Calculated properties

formula, symmetry, measured, method, result
BaGa2Sb2O7, R32, -, DFT (r2SCAN), pressure coefficient of the band gap dE_g/dP -42.3 meV/GPa; theoretical band gap volume deformation potential 2.33 eV; theoretical dE_g^dir/d ln V 1.14 eV; K 55.0 GPa
stannite Cu2HgSiTe4, I-42m, -, r²SCAN+rVV10, pressure coefficient of the band gap dE_g/dP 22.2 meV/GPa; theoretical band gap volume deformation potential -1.27 eV; theoretical dE_g^dir/d ln V -2.70 eV; K 57.0 GPa
Sr3Ga3TaSi2O14, P321, -, DFT (r2SCAN), pressure coefficient of the band gap dE_g/dP 42.8 meV/GPa; theoretical band gap volume deformation potential -4.48 eV; K 105 GPa
Ba2CaSb2, Ibam, -, r²SCAN+rVV10, pressure coefficient of the band gap dE_g/dP -67.6 meV/GPa; theoretical band gap volume deformation potential 1.99 eV; theoretical dE_g^dir/d ln V 1.99 eV; K 29.4 GPa
SrZnHf2N4, Cmcm, -, DFT (r2SCAN), pressure coefficient of the band gap dE_g/dP -15.6 meV/GPa; theoretical band gap volume deformation potential 2.69 eV; theoretical dE_g^dir/d ln V 2.54 eV; K 173 GPa
Ag2SnGeS4, Ama2, -, DFT (r2SCAN), pressure coefficient of the band gap dE_g/dP -76.9 meV/GPa; theoretical band gap volume deformation potential 2.37 eV; theoretical dE_g^dir/d ln V 2.16 eV; K 30.9 GPa
SrVMoO6, P1, -, r²SCAN+U, pressure coefficient of the band gap dE_g/dP -14.3 meV/GPa; theoretical band gap volume deformation potential 1.26 eV; theoretical dE_g^dir/d ln V 1.47 eV; d(log moment)/d(log volume) 0.20; K 88.2 GPa
Li2PbO3, C2/c, -, DFT (r2SCAN), pressure coefficient of the band gap dE_g/dP 33.1 meV/GPa; theoretical band gap volume deformation potential -2.87 eV; theoretical dE_g^dir/d ln V -3.42 eV; K 86.7 GPa
MnWN2, Pbcm, -, DFT (r2SCAN), pressure coefficient of the band gap dE_g/dP 7.2 meV/GPa; theoretical band gap volume deformation potential -1.91 eV; theoretical dE_g^dir/d ln V 2.38 eV; d(log moment)/d(log volume) 0.39; K 267 GPa
Ca3Nb4O12F2, R-3m, -, DFT (r2SCAN), pressure coefficient of the band gap dE_g/dP 19.3 meV/GPa; theoretical band gap volume deformation potential -2.61 eV; theoretical dE_g^dir/d ln V -2.46 eV; K 135 GPa
BiRuO4, Cmcm, -, DFT (r2SCAN), pressure coefficient of the band gap dE_g/dP 0.4 meV/GPa; theoretical band gap volume deformation potential -0.05 eV; theoretical dE_g^dir/d ln V -0.06 eV; d(log moment)/d(log volume) 0.07; K 127 GPa
LiSb3O8, P21/c, -, DFT (r2SCAN), pressure coefficient of the band gap dE_g/dP 49.0 meV/GPa; theoretical band gap volume deformation potential -7.40 eV; theoretical dE_g^dir/d ln V -7.40 eV; K 151 GPa
GaZrF5, P21/c, -, DFT (r2SCAN), pressure coefficient of the band gap dE_g/dP -129 meV/GPa; theoretical band gap volume deformation potential 4.09 eV; theoretical dE_g^dir/d ln V 3.82 eV; K 31.8 GPa
CaZnSi2O6, C2/c, "bulk modulus = 109.6 GPa (single crystal, high-pressure single-crystal X-ray diffraction)", DFT (r2SCAN), pressure coefficient of the band gap dE_g/dP 30.1 meV/GPa; theoretical band gap volume deformation potential -2.46 eV; theoretical dE_g^dir/d ln V -4.91 eV; K 81.5 GPa
Cd4Te3Se, R3m, -, r²SCAN+rVV10, pressure coefficient of the band gap dE_g/dP 34.7 meV/GPa; theoretical band gap volume deformation potential -1.56 eV; theoretical dE_g^dir/d ln V -1.56 eV; K 44.9 GPa
BaS3, P21212, -, r²SCAN+rVV10, pressure coefficient of the band gap dE_g/dP -14.0 meV/GPa; theoretical band gap volume deformation potential 0.49 eV; theoretical dE_g^dir/d ln V 0.50 eV; K 35.3 GPa